{"compound": "B20 nickel monosilicide", "system": "(001) surface, 4.5 Å thick film", "measured": "NiSi (Pnma): work function 4.84 eV", "method": "r2SCAN meta-GGA", "electron work function [eV]": 4.81}
{"compound": "ZrTiNbN₃", "space_group": "#44", "system": "(010) surface, 8.8 Å thick film", "method": "DFT (PBEsol)", "electron work function [eV]": 2.70}
{"compound": "AlVSe₂S₂", "space_group": "#6", "system": "ultrathin sheet, 1-layer", "method": "DFT-LDA", "remark": "doubtful", "electron work function [eV]": 5.76}
{"compound": "CaSb2", "space_group": "Cmcm", "system": "(100) surface, 11.4 Å film", "method": "DFT (PBEsol)", "electron work function [eV]": 3.74}
{"compound": "ordered NiGe₀.₅Si₀.₅", "space_group": "#31", "system": "(010) surface, 10.7 Å thick film", "method": "WC", "electron work function [eV]": 4.73}
{"compound": "LaIrSi₃", "space_group": "#107", "system": "(100) surface, 4.3 Å thick film", "method": "DFT (PBEsol)", "electron work function [eV]": 4.20}
{"compound": "NbWS₄", "space_group": "#6", "system": "ultrathin sheet, 4L", "method": "optB88-vdW", "electron work function [eV]": 6.21}
{"compound": "CdPb", "space_group": "#187", "system": "(112̄0) surface, 5.1 Å thick film", "method": "DFT (PBEsol)", "electron work function [eV]": 3.84}
{"compound": "vanadium monoselenide", "space_group": "#194", "system": "(112̄0) surface, 3.6 Å thick film", "method": "DFT (PBEsol)", "remark": "not the ground state", "electron work function [eV]": 4.48}
{"compound": "tungsten telluride", "system": "Ta_W center in a sheet, Ta doping level: 14.3%", "method": "optB86b-vdW", "electron work function [eV]": 4.97}
{"compound": "dinickel boride", "space_group": "#140", "system": "(101) surface, 6.5 Å thick film", "method": "PBE+rVV10L", "electron work function [eV]": 4.94}
{"compound": "Ge₂CrWTe₆", "system": "ultrathin sheet", "method": "revPBE", "remark": "doubtful", "electron work function [eV]": 4.57}
{"compound": "ZrSnS₂TeSe", "system": "ultrathin sheet", "method": "r2SCAN meta-GGA", "remark": "doubtful", "electron work function [eV]": 5.32}
{"compound": "metallic lead", "system": "slab model of the (001) surface, about 7 Å thick, with germanium in place of the outermost lead", "method": "BLYP", "electron work function [eV]": 3.98}
{"compound": "SrAlGe", "system": "(11-20) film, about 11 Å thick (on the ordered crystal's own axes)", "method": "PBEsol+D3(BJ)", "electron work function [eV]": 3.79}
{"compound": "Fe₃CoPdNi", "space_group": "#8", "system": "(010) surface, 7.2 Å thick film", "method": "DFT (PBEsol)", "electron work function [eV]": 4.70}
{"compound": "rutile MoO2", "space_group": "P42/mnm", "system": "(100) surface, 4.7 Å film", "measured": "MoO2 (monoclinic distorted rutile, P21/c): work function 5.15 eV (VLEED)", "method": "DFT-LDA", "remark": "doubtful", "electron work function [eV]": 4.69}
{"compound": "gamma-CuTi-type ZrAg", "system": "(001) surface, 13.1 Å thick film", "method": "DFT (PBEsol)", "electron work function [eV]": 4.06}
{"compound": "strontium disilicide", "space_group": "#212", "system": "(001) surface, 8.1 Å thick film", "method": "HSE06+D3(BJ)-ATM", "electron work function [eV]": 3.57}
{"compound": "barium monosilicide", "space_group": "#63", "system": "(100) surface, 12.3 Å thick film", "method": "DFT-LDA", "electron work function [eV]": 3.11}
{"compound": "BaMgSi", "space_group": "#129", "system": "(100) surface, 11.5 Å thick film", "method": "DFT (PBEsol)", "electron work function [eV]": 3.00}
{"compound": "Cd₂NF", "space_group": "#166", "system": "(112̄0) surface, 6.9 Å thick film", "method": "DFT (PBEsol)", "electron work function [eV]": 4.56}
{"compound": "Li3Ag2", "space_group": "P4/mmm", "system": "(110) surface, 8.9 Å film", "method": "DFT (PBEsol)", "electron work function [eV]": 3.40}
{"compound": "anti-NiAs-type niobium mononitride", "system": "(101̄0) surface, 10.3 Å thick film", "measured": "NbN (phase not stated): work function 3.92 eV", "method": "DFT (PBE)", "electron work function [eV]": 3.67}
{"compound": "CuInO2", "space_group": "P3m1", "system": "(11-20) surface, 5.1 Å film", "method": "DFT (PBEsol)", "electron work function [eV]": 4.74}
{"compound": "TiCrO₄", "space_group": "#31", "system": "(100) surface, 7.3 Å thick film", "method": "DFT (PBEsol)", "electron work function [eV]": 5.41}
{"compound": "RuCo₂", "system": "slab model of the (100) surface, ~9 Å slab cut parallel to {10-12} of the hexagonal parent structure, with Al occupying the outermost Co sites", "method": "DFT-LDA", "remark": "doubtful", "electron work function [eV]": 4.46}
{"compound": "NbTiO₄", "space_group": "#119", "system": "(100) surface, 3.9 Å thick film", "method": "DFT (PBEsol)", "electron work function [eV]": 3.97}
{"compound": "Li₅Bi", "space_group": "#155", "system": "(101̄0) surface, 7.6 Å thick film", "method": "DFT (PBEsol)", "electron work function [eV]": 2.49}
{"compound": "PtSn4", "space_group": "Ccce", "system": "(110) surface, 11.2 Å film", "measured": "PtSn4 (orthorhombic PtSn4, Ccce): work function 4.7 eV (film, (010) face, photoemission secondary electron cut-off)", "method": "DFT (PBE)", "electron work function [eV]": 4.06}
{"compound": "NiPt", "space_group": "#166", "system": "(112̄0) surface, 5.4 Å thick film", "method": "DFT-LDA", "electron work function [eV]": 5.05}
{"compound": "HfFeSe", "space_group": "#216", "system": "(110) surface, 6.1 Å thick film", "method": "DFT (PBEsol)", "remark": "doubtful", "electron work function [eV]": 3.68}